Simulation summary

Q: What does DFT (r2SCAN) give for LuCu2 (Fd-3m)?
A: The average volume per atom is 15.9 A^3/atom.

Task: estimate the DFT-PBEsol result for Zn3SnSeTe3 (P4/mmm).
Answer: average volume per atom 24.0 A^3/atom

Q: What does r2SCAN+SOC give for Nb2Mo2CN2 (Imm2)?
A: The average volume per atom is 11.5 A^3/atom.

Task: estimate the optB88-vdW result for ordered Mg0.75Hg0.25O (C2/m).
Answer: average volume per atom 10.9 A^3/atom

Task: estimate the HISS result for TaAs (I4_1md).
Answer: average volume per atom 17.0 A^3/atom

Q: What does hybrid DFT (HSE06) give for AgAuCuNbTe4 (P222)?
A: The average volume per atom is 30.7 A^3/atom.

Q: What does DFT (r2SCAN) give for KMnF2Cl2 (P4/mmm)?
A: The average volume per atom is 20.1 A^3/atom.

Task: estimate the SevenNet-l3i5 (machine-learned potential) result for TiAs (P6_3/mmc) (+1.5% uniaxial strain along [11-20]).
Answer: average volume per atom 17.5 A^3/atom

Q: What does PET-OMat-S+D3(BJ) (machine-learned potential) give for Hg3Al3S3IBr2 (P31m)?
A: The average volume per atom is 27.8 A^3/atom.

Task: estimate the DFT-PBEsol result for Ga2AlSb3 (I-4m2).
Answer: average volume per atom 28.7 A^3/atom

Task: estimate the DFT-PBEsol result for ordered Ge0.125Si0.875 (P-4m2) (-1.5% uniaxial strain along [001]).
Answer: average volume per atom 20.2 A^3/atom

Task: estimate the TPSS result for Hf3AuAl3Si2 (P-62m).
Answer: average volume per atom 16.9 A^3/atom

Task: estimate the r2SCAN+SOC result for ordered PbGe0.25Sn0.75 (Cmm2) (+1.2% uniaxial strain along [001]).
Answer: average volume per atom 37.0 A^3/atom

Task: estimate the DFT-PBEsol result for TbOF (P4/nmm).
Answer: average volume per atom 11.7 A^3/atom

Q: What does DFT (LDA) give for Al2In2AsBi3 (Pmm2)?
A: The average volume per atom is 31.2 A^3/atom.

Q: What does hybrid DFT (HSE06) give for Ir2NiCuAl4 (Cmmm)?
A: The average volume per atom is 12.9 A^3/atom.

Task: estimate the DFT (r2SCAN) result for Sr2CrNbO6 (C2/m) (remark: not the ground state).
Answer: average volume per atom 12.2 A^3/atom

Task: estimate the DFT-PBEsol result for BaCu2 (P6/mmm).
Answer: average volume per atom 23.4 A^3/atom

Task: estimate the MS1 result for ordered InP0.5As0.5 (R3m).
Answer: average volume per atom 27.4 A^3/atom

Task: estimate the PET-OMAD-S (machine-learned potential) result for TaNb2N3 (Cm).
Answer: average volume per atom 10.7 A^3/atom

Task: estimate the DFT-PBEsol result for BeCu2SnSeS3 (P1).
Answer: average volume per atom 18.7 A^3/atom

Task: estimate the r2SCAN+D3(BJ) result for BiSb3S4Br4 (P1).
Answer: average volume per atom 27.4 A^3/atom

Q: What does DFT (LDA) give for ordered Mg0.5Zn0.5Se (P3m1)?
A: The average volume per atom is 23.4 A^3/atom.

Q: What does DFT-PBEsol give for Si3C (P3m1)?
A: The average volume per atom is 14.6 A^3/atom.

Experimentally, unstrained InP (F-43m) has a volume of 25.03 Å³/atom (diffraction).
Q: What does WC give for wurtzite InP (-0.8% biaxial strain in the (11-20) plane)?
A: The average volume per atom is 25.1 A^3/atom.

Task: estimate the DFT-PBEsol result for BaAl2As2 (R-3m).
Answer: average volume per atom 25.9 A^3/atom

In the lab, AlPS4 (P222) shows a volume of 23.99 Å³/atom (diffraction).
Task: estimate the PET-OMAD-S (machine-learned potential) result for AlPS4 (I-4).
Answer: average volume per atom 22.0 A^3/atom

Q: What does DFT (r2SCAN) give for In3B4P4As3 (R3m)?
A: The average volume per atom is 18.0 A^3/atom.

Q: What does DFT-PBEsol give for In5AlSb5As (P3m1)?
A: The average volume per atom is 32.6 A^3/atom.

Q: What does PET-OMAD-S (machine-learned potential) give for Ti3In (Fmmm)?
A: The average volume per atom is 17.5 A^3/atom.

Q: What does DFT-PBEsol give for CaYCuZn (F-43m)?
A: The average volume per atom is 21.3 A^3/atom.

Task: estimate the BEEF-vdW result for Ga3Al2P3Sb2 (Imm2).
Answer: average volume per atom 24.3 A^3/atom